Computed values

- CsMnPtF5 in Imma: PBE+U net magnetization 0.00 μB/atom
- NiFe in P-6m2: PBEsol net magnetization 1.56 μB/atom; vs expt.: Fe0.5Ni0.5 (alloy, Fm-3m): saturation moment per atom 1.56 μB (single crystal, 300 K, disordered, volume magnetization)
- Ni8CO in P4/mmm, +3% uniaxial strain along [001], other dimensions held: PBEsol net magnetization 0.25 μB/atom
- TiW3Co8 in P-4m2: r2SCAN net magnetization 1.23 μB/atom
- FeCoNi2 in Pmm2: PBE net magnetization 1.40 μB/atom
- Ba2CuTeO6 in I4/mmm: PBEsol net magnetization 0.10 μB/atom
- LuNiSi in Pnma: PBE net magnetization 0.00 μB/atom
- NaCr8O13 in R-3: r2SCAN net magnetization 1.04 μB/atom
- CrFeCoSi in F-43m, under an applied pressure of 10 GPa: PBE net magnetization 0.65 μB/atom; vs expt.: CrFeCoSi (alloy, Fm-3m) at ambient pressure: saturation moment per atom 0.705 μB (saturation magnetization)
- CaY2CrO6 in R-3, -3% biaxial strain parallel to (0001): AM05 net magnetization 0.20 μB/atom
- RuCoNi in P3m1, +1% biaxial strain parallel to (0001): PBE net magnetization 0.58 μB/atom
- Fe3Ni5Zn2 in P4/mmm, -1.5% biaxial strain parallel to (001): PBE net magnetization 1.00 μB/atom